formula & space group & case & functional & remark & volume [Å³ per atom] & experimental value \\
\hline
perovskite AlTi$_3$C & - & (001) plane strained biaxially by -1.5% & PBEsol & - & 13.9 & - \\
antifluorite sodium sulphide & - & - & PBEsol & - & 22.9 & volume 23.39 Å³/atom (diffraction) \\
SnSi$_3$ & P3m1, No. 156 & (0001) plane strained biaxially by +2% & PBEsol & - & 24.0 & - \\
NbTaGe & P3m1, No. 156 & - & r²SCAN & - & 18.2 & - \\
Sc$_2$PC$_2$ & I4/mmm, No. 139 & - & PBE & - & 12.8 & - \\
TiWMoC2 & R3m & - & r²SCAN & - & 11.6 & - \\
sphalerite (zinc sulphide) & - & uniaxially strained by -1% along [111] & AM05 & - & 19.2 & unstrained ZnS (F-43m): volume 20.51 Å³/atom (diffraction) \\
wurtzite indium phosphide & P6$_3$mc, No. 186 & - & rSCAN & - & 25.6 & InP (F-43m): volume 25.27 Å³/atom (diffraction) \\
SnIn$_2$ & Fm$\bar{3}$m, No. 225 & - & MACE-MPA-0 (machine-learned potential) & - & 32.4 & - \\
AlGaN$_2$ & P3m1, No. 156 & - & PBEsol & - & 10.9 & - \\
tungsten phosphide & I4$_1$md, No. 109 & - & PBE & - & 14.7 & WP (Pnma): volume 14.39 Å³/atom (diffraction) \\
cubic barium fluoride & Fm$\bar{3}$m, No. 225 & - & PBEsol & - & 19.2 & volume 19.86 Å³/atom (diffraction) \\
iridium diselenide & P4$_2$/mnm, No. 136 & - & SevenNet-0 (machine-learned potential) & - & 20.8 & IrSe2 (Pnma): volume 19.35 Å³/atom (diffraction) \\
zinc-blende cadmium sulphide & F$\bar{4}$3m, No. 216 & (111) plane strained biaxially by -1.5% & PET-MAD-S 1.6 (machine-learned potential) & - & 25.0 & unstrained CdS (F-43m): volume 24.81 Å³/atom (diffraction) \\
tetragonal germanium disulfide & I$\bar{4}$2d, No. 122 & - & LDA & - & 22.0 & volume 22.88 Å³/atom (diffraction) \\
rock-salt HfN & Fm-3m & at 4.5 GPa & PBEsol & - & 11.2 & HfN (Fm-3m) at ambient pressure: volume 11.53 Å³/atom (diffraction) \\
w-BN & P63mc & - & r²SCAN & - & 5.9 & BN (F-43m): volume 5.91 Å³/atom (diffraction) \\
LaRh3B & Pm-3m & - & PET-OMAD-S (machine-learned potential) & - & 15.2 & volume 15.27 Å³/atom (diffraction) \\
B1 calcium sulfide & - & - & PBEsol & - & 22.4 & volume 23.03 Å³/atom (diffraction) \\
tantalum & Im$\bar{3}$m, No. 229 & - & CHGNet 0.3.0 (machine-learned potential) & - & 18.4 & volume 18.06 Å³/atom (diffraction) \\
rhombohedral antimony & - & uniaxially strained by +1% along [1$\bar{1}$00] & MACE-MPA-0 (machine-learned potential) & doubtful: it relaxed to a cell whose proportions differ from the given one's by over 8% & 32.5 & unstrained Sb (R-3m): volume 30.20 Å³/atom (diffraction) \\
Nb$_2$ZrHfN$_4$ & P$\bar{6}$m2, No. 187 & - & r²SCAN & - & 11.2 & - \\
zinc-blende aluminum phosphide & F$\bar{4}$3m, No. 216 & (110) plane strained biaxially by -0.8% & WC & - & 20.3 & - \\
iridium & - & - & RPBE & - & 14.7 & volume 14.15 Å³/atom (diffraction) \\
GeSi$_5$ & I$\bar{4}$m2, No. 119 & - & PBEsol & - & 20.4 & - \\
GaAlAs2 & P3m1 & at 8 GPa & GFN1-xTB (tight binding) & - & 20.7 & - \\
half-Heusler RuTaSb & - & - & PBEsol & - & 19.1 & - \\
diplatinum silicide & I4/mmm, No. 139 & (001) plane strained biaxially by -0.5% & MACE-MPA-0 (machine-learned potential) & - & 15.6 & unstrained Pt2Si (I4/mmm): volume 15.49 Å³/atom (diffraction) \\
NbV$_2$HfN$_4$ & P$\bar{6}$m2, No. 187 & - & PBE & - & 10.0 & - \\
β-silver iodide & - & P = 4 GPa & PBE & - & 32.4 & AgI (P63mc) at ambient pressure: volume 34.03 Å³/atom (diffraction) \\
tetragonal magnesium fluoride & - & - & LDA & - & 10.4 & volume 10.88 Å³/atom (diffraction) \\
NiAl2 & P-3m1 & - & r²SCAN & - & 13.5 & - \\